Computed values

PBE0 predicts that monoclinic Li2Ti6O13 (space group C2/m, #12) has a calculated maximum bandgap in the neighbourhood of the Fermi energy of 5.438 eV and a calculated energy gap between occupied and unoccupied states of 5.438 eV. Experimentally, Li2Ti6O13 (C2/m) has a band gap of 3.52 eV (powder).